CdTlBr3 (space group Pnma, no. 62)
functional: DFT-PBE
formation energy: -0.89 eV per atom

kyawthuite (bismuth antimonate)
functional: DFT-r2SCAN
formation energy: -1.52 eV per atom

Bi3Cd4K (space group P4/mmm, no. 123)
functional: DFT-r2SCAN
formation energy: -0.16 eV per atom

HgPdS2 (space group I41/a)
functional: r²SCAN+rVV10
formation energy: -0.33 eV per atom

GeNCl (space group Pmn21, no. 31)
functional: rev-vdW-DF2
formation energy: -0.44 eV per atom

Zn3Ba2KSi3 (space group P-62m, no. 189)
functional: DFT-PBE
formation energy: -0.25 eV per atom

double perovskite WCoCa2O6
functional: r²SCAN+U
formation energy: -2.63 eV per atom

NaAgZr2F11 (space group C2/m)
functional: DFT-r2SCAN
formation energy: -3.36 eV per atom

HgZn2Cl6 (space group C2/m)
functional: r²SCAN+rVV10
formation energy: -1.18 eV per atom

CoY3Ge7 (space group Amm2, no. 38)
functional: DFT-r2SCAN
formation energy: -0.56 eV per atom

Ni2CeB2N (space group I4/mmm, no. 139)
functional: DFT-r2SCAN
formation energy: -0.82 eV per atom

Au3CaGe (space group P4/nmm, no. 129)
functional: DFT-r2SCAN
formation energy: -0.49 eV per atom

AuOCl (gold oxychloride) (space group R-3, no. 148)
functional: r²SCAN+rVV10
formation energy: -0.32 eV per atom

LiAlO2 (space group R3m)
functional: DFT-PBE
formation energy: -2.68 eV per atom
experiment: LiAlO2 (P41212): formation enthalpy = -1190 kJ/mol (298 K, Kubaschewski's thermochemical tables)

CdAu2Sm2 (space group P4/mbm, no. 127)
functional: DFT-r2SCAN
formation energy: -0.81 eV per atom

MgAc2S4 (space group I-42d, no. 122)
functional: DFT-r2SCAN
formation energy: -2.17 eV per atom

Zr3NiSbTe5 (space group P-1, no. 2)
functional: DFT-r2SCAN
formation energy: -0.86 eV per atom

Ba2BiCoO6 (space group C2/m)
functional: DFT-r2SCAN
formation energy: -1.95 eV per atom

LiNbO3-type nickel titanate
functional: r²SCAN+U
formation energy: -2.47 eV per atom
experiment: NiTiO3 (trigonal): formation enthalpy = -1202.1 kJ/mol, or -2.4918 eV/atom (298 K)

PbSb2F12 (space group Pa-3, no. 205)
functional: DFT-r2SCAN
formation energy: -2.52 eV per atom

Ga2NiCoSc2 (space group Pmc21, no. 26)
functional: DFT-PBE
formation energy: -0.59 eV per atom

Mg3TeSeS (space group P21)
functional: r²SCAN+rVV10
formation energy: -1.36 eV per atom

GaCsGeTe4 (space group C2, no. 5)
functional: r²SCAN+rVV10
formation energy: -0.52 eV per atom

LaGdAl2O6 (space group R32)
functional: DFT-r2SCAN
formation energy: -3.58 eV per atom